Calculated properties

When CuAl2O4 (Fd-3m) is measured, the formation enthalpy is -1824 kJ/mol, or -2.701 eV/atom (powder, DSC of the reaction with CO). GGA-PBEsol predicts that copper aluminate spinel (remark: not the ground state) has a ΔE$_{f}$ of -2.4 eV/atom.

WC predicts that L12-ordered AuNi$_{3}$ has a ΔE$_{f}$ of 0.1 eV/atom.

PBE+U predicts that PbFe$_{2}$SnO$_{6}$ (R3) (under uniaxial strain of -0.8% in the [0001] direction) has a maximum spin magnetic moment on a single atom of 4.116 Bohr magnetons.

r2SCAN+rVV10 gives SnHf$_{5}$N$_{8}$ (F-43m) a theoretical band-gap energy of 1.3 eV.